According to WC, the (0001) surface of beta-Si₃N₄ (space group P6₃/m, No. 176) (slab thickness = 4.4 Å) has an electron affinity (EA) of 4.71 eV. As measured, Si3N4 (amorphous) has an electron affinity of 2 eV. At the r2SCAN level, α-Fe shows an average volume per atom of 11.8 A^3/atom. As measured, it has a volume of 11.76 Å³/atom (298 K, diffraction). According to optB88-vdW, neutral tungsten on the zirconium site in cubic W₄ZrHf (space group F-43m, No. 216) (24-site supercell, all Δμ = 0 relative to the elemental phases) (remark: doubtful: it includes the strain energy of another functional's geometry) has a defect formation energy of 1.65 eV. According to PET-OMat-S (machine-learned potential), a sheet of Sb3GaSe2Te4 (space group Cm) (1 layer) (remark: doubtful: it includes the strain energy of another functional's geometry) has a formation energy per atom of -0.18 eV per atom. At the PBEsol level, monoclinic W₃Ta₂HfC₆ (space group Pm, No. 6) shows a mean nearest-neighbour (NN) distance of tungsten for a coordination number of 6 of 2.197 angstrom. At the PBEsol+D3(BJ) level, the (0001) surface of corundum-type In₂O₃ (space group R-3c, No. 167) (slab thickness = 9.7 Å) shows an electron affinity (EA) of 5.15 eV. As measured, In2O3 (Ia-3) has an electron affinity of 4.3 eV. According to PBEsol, carbon-site sulfur (site 1 of 3) in rhombohedral Al₂NbTi₄C₃ (space group R3m, No. 160) (substituted fraction x = 1/12) has an a of 3.077 angstrom, a cell length c of 48.62 angstrom, a ⟨d⟩ from the doped site to its 6 NNs of 2.281 angstrom and a volumetric strain based on volume per atom of 1.755 %. According to PBE+D3(BJ), sulfur-site phosphorus (next to 3 Mo) in hexagonal VMoS₄ (space group P-6m2, No. 187) (substituted fraction x = 1/16) has a mean density of states in a window of roughly ±0.4 eV centred on E_F of 0.411 states/eV per atom, a near-E_F spin polarization of -19.90 %, a total magnetization of the cell of 3.01 μB and a highest spin moment of any atom of 0.634 μB. At the PET-OMAD-S (machine-learned potential) level, orthorhombic TiZrSi₄ (space group Amm2, No. 38) shows an average volume per atom of 15.1 A^3/atom. According to r2SCAN, the (110) surface of cubic BiCoTi (space group F-43m, No. 216) (slab thickness = 4.2 Å) has an ionization potential of 4.20 eV. According to mBJ, monoclinic ThS₃ (space group P2₁/m, No. 11) has an effective mass of electrons of 1.15 m_0. According to PBE, orthorhombic Ti₂ZrHfN₄ (space group Cmmm, No. 65) has an a of 6.279 angstrom, a lattice constant b of 8.848 angstrom and a cell length c of 3.137 angstrom. According to PW91, the (110) surface of zinc-blende GaP (space group F-43m, No. 216) (slab thickness = 11.5 Å) has a theoretical smallest valence-to-conduction band gap at the same k-point of 1.675 eV. Experimentally, bulk GaP (F-43m) has a smallest direct gap of 2.89 eV. At the r2SCAN+rVV10 level, a neutral O vacancy in Ag5SnPbO6 (space group P312) (26-atom cell) (remark: doubtful: the average over energy may be far from the value at the Fermi level itself, and can even change the other way) shows a mean density of states in a window of roughly ±0.4 eV centred on E_F of 0.095 states/eV per atom. According to vdW-DF-C09, a 2D sheet of monoclinic ZrHf₂S₃Se₃ (space group Cm, No. 8) (thickness of 2 layers) has a cleavage energy E_cl of 0.45 J m-2. According to LDA, a neutral oxygen vacancy in tetragonal AlPO₄ (space group I-4, No. 82) ((001)-oriented, in-plane biaxial strain of -1%, supercell size 48 atoms) has a theoretical largest E_g near the Fermi energy of 5.240 eV and a theoretical highest occupied to lowest unoccupied eigenvalue gap of 5.240 eV. Measurements on undoped AlPO4 (phase not stated) find an optical gap of 8.1 eV. According to r2SCAN, a neutral antimony vacancy in cubic Au₃Y₃Sb₄ (space group I-43d, No. 220) (supercell size: 40 atoms) has an average nearest-neighbor outward relaxation at the defect site of -0.083 angstrom and a maximum atomic displacement in the host lattice of 0.088 angstrom. At the LDA level, the (001) surface of tetragonal InSc₄N₅ (space group I4/m, No. 87) (slab thickness = 6.8 Å) shows an ionization potential of 4.30 eV. According to PBEsol, a neutral gallium vacancy in monoclinic Ga₂Sc₃N₅ (space group C2/m, No. 12) (supercell size: 30 atoms) has an average nearest-neighbor outward relaxation at the defect site of 0.158 angstrom and a maximum atomic displacement in the host lattice of 0.212 angstrom. At the EAM (force field) level, the (11-20) surface of rhombohedral CuAl (space group R-3m, No. 166) (slab thickness = 8.2 Å) shows a surface formation energy of 1.43 J m-2. According to r2SCAN, the (100) surface of tetragonal Ga₂Sc₂Mg (space group P4/mbm, No. 127) (slab thickness = 3.6 Å) (remark: doubtful: it includes the strain energy of another functional's geometry) has a surface formation energy of 1.53 J m-2. According to PBE, the (100) surface of monoclinic CoMo₂S₄ (space group C2/m, No. 12) (slab thickness = 11.3 Å) has a mean density of states in a window of roughly ±0.2 eV centred on E_F of 0.613 states/eV per atom. According to HSE06@PBE, the (110) surface of tetragonal CaC₂ (slab thickness = 10.8 Å) has an ionization potential of 5.82 eV. At the PBE+D3(BJ) level, neutral tellurium on the selenium site (site 3 of 3) in trigonal Mo₂Se₃Te (space group P3m1, No. 156) (supercell size: 24 atoms) shows an average nearest-neighbor outward relaxation at the defect site of 0.046 angstrom and a maximum atomic displacement in the host lattice of 0.048 angstrom.